First-principles data

Lu₂O₃ (lutetia) (Ia-3, #206), NSP calculation by r²SCAN → volume 14 Å³/atom [measured: Lu2O3 (Ia-3): volume 14.04 Å³/atom (diffraction)]
Ca₂MoO₅ (C2, #5) by HSE06 → volume 15 Å³/atom
Na₂MgMnF₆ (P2₁/c, #14) by r2SCAN+U → volume 12 Å³/atom
Lu₂ZrS₅ (Pnma, #62) by vdW-DF-cx → volume 19 Å³/atom
Sr₂AuO₃ (C2/m, #12) by r2SCAN+rVV10 → volume 16 Å³/atom
double perovskite La₂MgSnO₆ by HSE06 → volume 13 Å³/atom
ordered GaSb₀.₅P₀.₅ (I-42d, #122) by r²SCAN → volume 24 Å³/atom
Al₂Ge₂O₇ (C2/c, #15) by HSE06 → volume 12 Å³/atom [measured: volume 11.39 Å³/atom (diffraction)]
PdHgTl₂ (P4₂/mnm, #136) by r²SCAN → volume 25 Å³/atom
InGaSeS₂ (Cmc2₁, #36) by r2SCAN+rVV10 → volume 23 Å³/atom
Ti₃BeB₅ (Amm2, #38) by r²SCAN → volume 9 Å³/atom
Ta₃B₂ (Cmmm, #65) by r²SCAN → volume 13 Å³/atom